| formula | symmetry | system | functional | volume [Å³/atom] | measured |
|---|---|---|---|---|---|
| hexagonal SrRbCO3F | P-6m2 | -1% (10-10) biaxial strain | DFT-PBEsol | 16.1 | unstrained SrRbCO3F (P-6m2): volume 16.65 Å³/atom (293 K, diffraction) |
| In2Ga2PSb3 | Cm | at 3 GPa | BLYP | 30.8 | - |